DFT results

We ran PET-MAD-S 1.6 (machine-learned potential) on orthorhombic YLaCd (space group Cmcm) and found that its lowest optical phonon at the zone centre (negative if imaginary) is 45.44 cm⁻¹.
We ran rVV10 on trigonal SnHfSe3Te (space group P3m1) and found that its elastic constant C33 is 37.58 GPa, its elastic constant C44 is 8.74 GPa and its Poisson's ratio (Hill average) is 0.275.
When orthorhombic Pt2EuSrGe6 (space group Amm2) is calculated with HSE06 hybrid DFT, the theoretical band gap is 0.00 eV.
We ran GGA-PBEsol on monoclinic ordered In0.6Ga0.4As0.8P0.2 (space group Cm) and found that its energy of formation is -0.23 eV per atom.
Experiment gives WN (P-6m2) a volume of 10.23 Å³/atom (diffraction). When cubic tungsten mononitride (space group Fm-3m) is calculated with DFT-LDA, the volume is 9.8 Å³ per atom.
When monoclinic Cu3Pt2 (space group C2/m) is calculated with HSE06 hybrid DFT (remark: without LO-TO splitting), the top optical phonon is 204 cm⁻¹.
When tetragonal AuAgIr2Lu4C2 (space group I4/mmm) is calculated with r2SCAN meta-GGA, the volume is 18.0 Å³ per atom.
When monoclinic B2In2PAs3 (space group Cm) is calculated with r2SCAN meta-GGA, the density of states within about 0.4 eV of the Fermi level is 0.087 states/eV per atom and the highest zone-centre vibration of the computed cell is 664.2 cm⁻¹.